r2SCAN meta-GGA run on La2MgRh4P3 (P-4m2) finished: volume = 17.4 Å³ per atom
r2SCAN meta-GGA run on BaIn4Ga3 (P4/mmm) finished: volume = 25.6 Å³ per atom
r²SCAN+rVV10 run on CrPSe3 (Pnma) finished: volume = 21.6 Å³ per atom
r2SCAN meta-GGA run on Zr2AgC (Cmcm) finished: volume = 16.9 Å³ per atom
r2SCAN meta-GGA run on Hf5PtZn4 (P4/mmm) finished: volume = 17.8 Å³ per atom
r²SCAN+rVV10 run on Ba2SrPbSe4 (P2/m) finished: volume = 32.8 Å³ per atom
r2SCAN meta-GGA run on MgTiSiO5 (Cc) finished: volume = 11.1 Å³ per atom
r2SCAN meta-GGA run on LiSr4Ag3 (Pmm2) finished: volume = 32.9 Å³ per atom
r²SCAN+U run on Ba2YCoO5 (P21) finished: volume = 16.4 Å³ per atom
r2SCAN meta-GGA run on Na2Nb4O7(SeO3)4 (P-1) finished: volume = 14.4 Å³ per atom
r²SCAN+rVV10 run on BaEuMnS3 (Cmcm) finished: volume = 25.5 Å³ per atom
r2SCAN meta-GGA run on Ru (Fmm2) finished: volume = 13.7 Å³ per atom [observed: Ru (P63/mmc): volume 13.57 Å³/atom (diffraction)]